Calculations on the Sr-Ag compound SrAg [P4/mmm, tetragonal] with PET-OMAD-S (machine-learned potential) yield a Debye temperature from elastic constants of 186.0 K.
Calculations on the Sr-Al compound SrAl4 [I4/mmm, tetragonal] with GGA-PBEsol yield a softest optical mode frequency at q = 0 (negative if unstable) of 68.22 cm^-1, a 300 K lattice-scattering resistivity in the basal plane of 16.35 micro-ohm cm, a phonon contribution to the c-axis resistivity at 300 K of 46.28 micro-ohm cm, an electron-phonon coupling constant λ of 0.339 and an electron mean free path at 300 K of 10.72 nm.
With GGA-PBEsol, we obtain for Ba2STe [P4/mmm, tetragonal] a mass density of 4.852 g/cm³, a mean NN distance of 3.336 Å, a S–neighbour distance averaged over the 6 closest atoms of 3.337 Å and a Te–neighbour distance averaged over the 6 closest atoms of 3.337 Å.
When unstrained BP (zinc blende, F-43m) is measured, the band gap is 2.0 eV. With WC, we obtain for c-BP (+1.5% strain applied along the [111] axis) a theoretical E_gap of 1.14 eV.
With GGA-PBEsol, we obtain for strontium zinc antimonide (SrZn2Sb2) [P-3m1, trigonal] (+4.5% (0001) biaxial strain, out-of-plane dimension fixed) (remark: doubtful) a density of states N(E) averaged over approximately E_F ± 0.2 eV of 0.073 states/eV per atom.
Calculations on AsB3N2 [I-4m2, tetragonal] ((001) plane strained biaxially by +0.8%) with GGA-PBEsol yield a (001) out-of-plane strain of -0.420 %.
With r²SCAN, we obtain for BaCO3 [R3m, rhombohedral] (+3% strain applied along the [0001] axis) (remark: doubtful) a unit cell dimension c of 9.234 Å.
Calculations on the Ir-Cu compound IrCu [P-6m2, hexagonal] with GGA-PBEsol yield a mass density of 16.32 g/cm³, a mean NN distance of 2.628 Å, a lattice constant a of 2.653 Å, a unit cell dimension c of 4.270 Å and a mean Ir-site bond distance (CN = 12) of 2.640 Å.
In experiments on GaP (zincblende, F-43m) at ambient pressure, the hole mass is 0.5 m_e (300 K). Calculations on zinc-blende GaP [F-43m] (at 1.5 GPa) with vdW-DF2 yield a hole effective mass (harmonic mean over directions) of 0.215 mₑ.
With LDA, we obtain for zirconium phosphide (ZrP2) [P6/mmm, hexagonal] a density of states N(E) averaged over approximately E_F ± 0.2 eV of 0.604 states/eV per atom and an average v_F of 7.041 10⁵ m/s.
Calculations on alpha-H2Mg (+0.5% strain applied along the [110] axis) with GW (G0W0 from PBE) yield a theoretical E_gap of 5.65 eV.
Calculations on α-Ga2O3 [R-3c, rhombohedral] (P = 12 GPa) with GGA-PBEsol yield a volumetric strain of -4.823 %.
With MACE-MPA-0 (machine-learned potential), we obtain for B2 PdCu [Pm-3m] (+1% uniaxial strain along [110]) (remark: without LO-TO splitting) a highest phonon wavenumber at q = 0 (without LO–TO splitting) of 199 cm^-1.
Calculations on the In-W compound In3W [Fm-3m, cubic] with r²SCAN yield a formation energy of 0.93 eV/atom.
Calculations on vanadium tantalum niobium carbide (VTaNb2C4) [I-4m2, tetragonal] with PET-OMAD-S (machine-learned potential) yield a formation energy of -0.58 eV/atom.
Calculations on the Ti-Mo compound TiMo3 [Cmmm, orthorhombic] with GGA-PBEsol yield a bulk modulus of 230 GPa.
With GGA-PBEsol, we obtain for Heusler Ni2SnTi (P = 2 GPa) an elastic stiffness constant C44 of 83.81 GPa and a ν_VRH of 0.388.
With GGA-PBEsol, we obtain for yttrium cobalt silicide (YCo2Si2) [I4/mmm, tetragonal] a bulk modulus of 159 GPa.
As measured, Si (Fd-3m) at ambient pressure has a volume of 20.02 Å³/atom (300 K, diffraction). Calculations on Si (P = 1.5 GPa) with GGA-PBEsol yield an atomic volume of 19.8 A^3/atom.
Calculations on potassium lithium bromide (KLiBr2) [P4/mmm, tetragonal] with GGA-PBEsol yield a mass density of 2.970 g/cm³, a mean NN distance of 3.061 Å, a Li–neighbour distance averaged over the 6 closest atoms of 3.064 Å and a K–neighbour distance averaged over the 6 closest atoms of 3.064 Å.
Experimentally, AgGaO2 (β, cristobalite type) has a band gap of 2.18 eV. Calculations on 2H-AgGaO2 with HSE03 yield a theoretical E_gap of 1.86 eV.
In the lab, PbSe (Fm-3m) shows a shear modulus of 26.2 GPa (isotropic average of measured elastic constants), a Young's modulus of 66.9 GPa (clausthalite), a C11 of 124 GPa (300 K), a C12 of 19.3 GPa (300 K), a C44 of 15.91 GPa (298 K) and a Poisson's ratio of 0.28. With GGA-PBE, we obtain for rock-salt PbSe [Fm-3m, cubic] a G_Hill of 26.65 GPa, a Young's modulus E in the Hill approximation of 67.18 GPa, an elastic stiffness constant C11 of 113.5 GPa, an elastic stiffness constant C12 of 13.31 GPa, an elastic stiffness constant C44 of 16.97 GPa and a ν_VRH of 0.260.
Experiment gives unstrained AlRu (Pm-3m) a volume of 13.39 Å³/atom (diffraction). With r²SCAN, we obtain for B2 AlRu [Pm-3m, cubic] ((001) plane strained biaxially by -3%) an atomic volume of 12.8 A^3/atom.
With GGA-PBEsol, we obtain for the W-Ti compound W5Ti3 [R32, rhombohedral] (remark: without LO-TO splitting) a highest phonon wavenumber at q = 0 (without LO–TO splitting) of 319 cm^-1.